According to MACE-MPA-0+D3(BJ) (machine-learned potential), melilite-type ZnBa₂Ge₂O₇ has a ΔHf of -2.4 eV atom⁻¹.
According to DFT (PBEsol), a P-for-C substitution (PC) in Ti₃C₂F in P4̄m2 (1 in 8) has a lattice constant c of 7.945 Å, an average bond length at the dopant site (6 nearest neighbors) of 2.376 Å and a lattice volume change on a per-atom basis of 2.941 %.
At the PET-MAD-S 1.6 (machine-learned potential) level, a neutral Si vacancy (next to 4 Si) in CSi3 in P-4m2 (32-atom cell, Si-rich) shows a defect formation energy of -1.1 eV.
According to DFT-LDA, a (112̄0) slab of Ga₂GeTe in R3m (6.2 Å film) has a surface energy per unit area of 0.6 J/m².
At the DFT-LDA level, Br substituting for S (site 1 of 4) in Hf3ZrS8 in C2/m (6.25% Br) (remark: doubtful) shows a net magnetic moment of the simulation cell (spin only) of 0.281 Bohr magnetons and a largest on-site spin moment of 0.023 Bohr magnetons.
At the PBE+D3(BJ) level, a sheet of MnGa2S4 in R3m (1 layer) shows a net magnetic moment μ of 0.6 μB/atom.
According to HSE06+D3(BJ)-ATM, a (10-10) film of VSc₂N₃ (about 8 Å thick ({211} on the underlying cubic axes), with In for the outermost Sc) has a largest on-site spin moment of 1.281 Bohr magnetons.
According to r²SCAN+rVV10, the (110) surface of CuIn4 in Ccce (11.0 Å film) (remark: doubtful: it includes the strain energy of another functional's geometry) has a surface energy per unit area of 0.8 J/m².
At the DFT (PBEsol) level, a (101) slab of tetragonal Ni₂BaAs₂ in I4/mmm (3.8 Å film) shows a work function Φ of 4.4 eV.
According to PBE+D3, a sheet of In₃Se₂S in Cm (1 layer) (remark: doubtful: it includes the strain energy of another functional's geometry) has a ΔHf of -0.5 eV atom⁻¹.
According to r²SCAN+D3(BJ), a sheet of ordered W₀.₅Mo₀.₅SSe in Pm (3 layers) has a calculated band gap Eg of 1.1 eV. When W0.5Mo0.5SSe (alloy, P63/mmc) is measured, the optical gap is 1.74 eV (nanostructure, UV-Vis absorbance).
At the PBE+D3(BJ) level, Nb substituting for W in TaWSSe3 in P3m1 (11.1% Nb) shows an a-axis lattice constant of 3.329 Å, a lattice constant c of 12.51 Å, an average bond length at the dopant site (6 nearest neighbors) of 2.532 Å and a lattice volume change on a per-atom basis of 0.291 %.